Calculated properties

Crystal & Space group & System & Method & Remark & Result & lab value \\
\hline
monoclinic Al1 Ga3 N6 Sc2 & Cm & - & MACE-MPA-0 (machine-learned potential) & - & G_VRH 85.20 GPa; Hill Young's modulus E_H 217.8 GPa; Poisson's ratio ν_H in the Hill approximation 0.279; polycrystalline longitudinal sound velocity 7.263 km s⁻¹; aggregate shear-wave velocity V_S 4.025 km s⁻¹; Θ_D (elastic) 604.1 K & - \\
Y2PtZn & P4/mmm & - & PBE & - & incompressibility 78 GPa & - \\
Ni2AuPb & Fm-3m & - & SCAN & - & density of states N(E) averaged over approximately E_F ± 0.2 eV 0.573 states/eV per atom; ⟨v_F⟩ 6.267 10⁵ m/s & - \\
trigonal Ga4 N3 P1 & P3m1 & - & PBEsol+SOC & - & calculated electronic band gap 0.00 eV & - \\
GaAlO3 & I4/mcm & - & HSE06@PBE & - & calculated smallest direct gap 1.660 eV & GaAlO3 (alloy, R-3c): band gap 6.45 eV (film, XPS energy-loss onset) \\
rhombohedral Al1 O3 Ti1 & R3c & - & PBEsol & - & formation energy per atom -2.93 eV per atom & - \\
orthorhombic ordered TiNCl0.5Br0.5 & Pmm2 & - & PBE+D3(BJ) & - & G_VRH 34.75 GPa; Hill Young's modulus E_H 83.72 GPa & - \\
orthorhombic Cd2 Hg1 Te3 & C222 & biaxially strained by +1% in the (001) plane & PBE & - & cell volume per atom 36.7 Å3/atom & - \\
tetragonal Ba1 O6 Pb1 Zr2 & I-42m & - & revTPSS & doubtful & CBM effective mass 0.46 m_e & - \\
trigonal C1 Ge3 & P3m1 & - & PBEsol & - & cell volume per atom 17.1 Å3/atom & - \\
ordered HfSe0.75S1.25 & - & sheet & RPBE & - & ionisation energy 5.76 eV & - \\
orthorhombic CaCl2 & Pnnm & - & PBEsol & - & formation energy per atom -2.47 eV per atom & formation enthalpy -190 kcal/mol \\
ZrSe2 & I-42d & - & MACE-MPA-0 (machine-learned potential) & - & cell volume per atom 36.8 Å3/atom & - \\
VTiO3 & Pm-3m & at 4 GPa & MACE-MPA-0 (machine-learned potential) & - & lowest q = 0 optical phonon frequency ν_opt (minus sign if imaginary) -260.3 cm-1 & - \\
tetragonal As1 Ba1 Mn1 P1 & I4/mmm & pressure: 1 GPa & PBEsol & - & net spin moment 0.00 Bohr magnetons per atom & - \\
Rb2CdSeSO6 & R-3m & - & PBE & - & cell volume per atom 17.8 Å3/atom & - \\
Al1 N1 & - & - & GW (G0W0@LDA) & - & calculated electronic band gap 5.64 eV & band gap 5.9 eV (wurtzite, 300 K) \\
orthorhombic Ba4 Co2 Cr2 O9 & Fmm2 & - & PBE+U & - & unit-cell edge length a 8.117 Å; unit-cell edge length b 8.281 Å; unit-cell parameter c 15.53 Å & - \\
trigonal Ag6 Au5 In3 & P3m1 & biaxially strained by -2.25% in the (0001) plane & PBE & doubtful & density of states N(E) averaged over approximately E_F ± 0.4 eV 0.259 states/eV per atom & - \\
FeB-type LaCu & - & - & PET-OMat-S (machine-learned potential) & doubtful: it relaxed to a cell whose proportions differ from the given one's by over 8% & formation energy per atom -0.18 eV per atom & - \\
BeCo2O3 & Imm2 & - & SevenNet-l3i5 (machine-learned potential) & - & cell volume per atom 10.5 Å3/atom & - \\
orthorhombic Fe1 Nb1 O6 Pb2 & Pmm2 & opposite spins on successive (001) layers & HSEsol & - & calculated electronic band gap 2.13 eV & PbFe0.5Nb0.5O3 (perovskite, Cm): band gap 2.67 eV (ceramic) \\
CsLuC2O6 & C2/c & +1% uniaxial strain along [100] & r²SCAN+D4 & - & CBM effective mass 1.06 m_e & - \\
rhombohedral Bi2 S3 & R-3m & - & SevenNet-l3i5+D3(BJ) (machine-learned potential) & - & incompressibility 37 GPa & Bi2 S3 (Pnma): bulk modulus 36.6 GPa \\
Si & - & pressure: 8 GPa & PBE & - & calculated electronic band gap 0.47 eV & Si (diamond, Fd-3m) at ambient pressure: band gap 1.11 eV (298 K) \\
rhombohedral ordered In0.5Ga0.5AlO3 & R3 & - & PBEsol & - & CBM effective mass 0.29 m_e & - \\
monoclinic ordered Hf0.5Ti0.5GeO4 & C2/m & - & PBEsol & - & calculated electronic band gap 1.44 eV & - \\
orthorhombic Hg2 O3 Te1 & Pma2 & - & revTPSS & - & harmonic mean of the directional hole effective masses 0.758 m_e & - \\
orthorhombic Eu3 Ga2 La3 O10 & Fmm2 & - & MACE-MPA-0 (machine-learned potential) & - & lowest q = 0 optical phonon frequency ν_opt (minus sign if imaginary) -132.8 cm-1 & - \\
Si5GeN8 & Pm & -1.5% biaxial strain in the (001) plane & PBE & - & cell volume per atom 10.7 Å3/atom & - \\
ZrSi5C4Ge2 & P3m1 & - & r2SCAN & - & density of states N(E) averaged over approximately E_F ± 0.4 eV 0.245 states/eV per atom & - \\
ZnCdAl & P4mm & - & SevenNet-0 (machine-learned potential) & doubtful: the cell is unstable against strain in DFT & elastic tensor component C11 81.15 GPa; elastic tensor component C12 37.23 GPa; elastic tensor component C13 46.19 GPa; elastic tensor component C33 87.86 GPa; elastic tensor component C44 -1.90 GPa & - \\